Simulation summary

| crystal | space group | case | theory | result | experiment |
|---|---|---|---|---|---|
| hexagonal diamond elemental silicon | P6₃/mmc, #194 | +0.8% strain applied along the [112̄0] axis | PET-OMAD-S (machine-learned potential) | energy relative to the unstrained cell 0.480 meV/atom; uniaxial stress, positive in tension 0.972 GPa | - |
| fcc iridium | - | under biaxial strain of +3% in the (001) plane | DFT (PBEsol) | density of states within about 0.2 eV of the Fermi level 0.971 states/eV per atom; mean Fermi velocity 7.465 10⁵ m/s; Drude plasma energy (mean over directions) 10.36 eV; Drude plasma energy (in the basal plane) 10.48 eV; Drude plasma energy (along c) 10.11 eV; resistivity times mean free path, ρλ (mean over directions) 3.750 10⁻¹⁶ Ω m² | Ir (Fm-3m): product of resistivity and mean free path 3.8 10⁻¹⁶ Ω m² (film, 295 K, by Fuchs' model, Fuchs-Sondheimer fit of resistivity against thickness) |
| trigonal MgZnO₂ | P3m1, #156 | - | DFT (PBEsol) | formation energy -2.10 eV per atom | - |
| ScAlN2 | P4/nmm | +1.6% biaxial strain in the (001) plane | PET-OMat-S (machine-learned potential) | volume 10.4 Å³ per atom | - |